rock-salt lead(II) telluride, on the r2SCAN+rVV10 structure; RPA; incompressibility: 46 GPa [lab value: bulk modulus 39.8 GPa]
YAG (yttrium aluminum garnet) (Ia-3d); optB86b-vdW; incompressibility: 178 GPa [lab value: bulk modulus 185 GPa (garnet, single crystal)]
zircon-type holmium orthovanadate; r²SCAN, Reuss's bound at 300 K; incompressibility: 142 GPa [lab value: bulk modulus 143 GPa (powder, high-pressure X-ray diffraction in argon)]
brucite Mg(OH)2 (P-3m1); r²SCAN+D4, Reuss's bound, as under hydrostatic pressure; incompressibility: 52 GPa [lab value: bulk modulus 39.6 GPa (brucite (CdI2-type, trigonal), 300 K, synchrotron powder X-ray diffraction under pressure)]
fcc strontium; r2SCAN; incompressibility: 12 GPa [lab value: bulk modulus 11.6 GPa (300 K)]
rhombohedral Bi2Te3 (R-3m); rVV10; incompressibility: 31 GPa [lab value: bulk modulus 37.4 GPa (at room temperature)]
delafossite cuprous chromite; rev-vdW-DF2; incompressibility: 154 GPa [lab value: bulk modulus 156.7 GPa (powder, high-pressure X-ray diffraction)]
FeGe(OH)6 (P1); r²SCAN0; incompressibility: 86 GPa [lab value: FeGe(OH)6 (tetragonal stottite, P42/n): bulk modulus 78.4 GPa (single crystal, 300 K, high-pressure single-crystal X-ray diffraction)]
LiCaAlF6 (P-31c); HSE06; incompressibility: 70 GPa
A15 V3Ge (Pm-3n); rev-vdW-DF2; incompressibility: 192 GPa [lab value: bulk modulus 170 GPa (300 K)]
Cs2W3O9(TeO3) (P63); r²SCAN0, Reuss's bound, as under hydrostatic pressure; incompressibility: 47 GPa
NaCl-type yttrium monosulfide; B3LYP; incompressibility: 93 GPa [lab value: bulk modulus 93 GPa (powder, high-pressure energy-dispersive XRD)]
RbCaF3 (Pm-3m); r2SCAN; incompressibility: 55 GPa [lab value: bulk modulus 50 GPa (295 K, high-pressure neutron powder diffraction)]
delta-dinickel silicide; HSE06+D3; incompressibility: 232 GPa [lab value: bulk modulus 147 GPa (orthorhombic Pbnm, x-ray diffraction)]
rock-salt HfC (Fm-3m); optB88-vdW; incompressibility: 244 GPa [lab value: bulk modulus 242 GPa (room-temperature experiment of Brown et al. 1966)]
CaF2 (calcium fluoride) (Fm-3m); PET-MAD, Reuss's bound at 300 K, on a structure that the potential relaxed and DFT didn't; incompressibility: 81 GPa [lab value: bulk modulus 82 GPa (fluorite, Brillouin scattering)]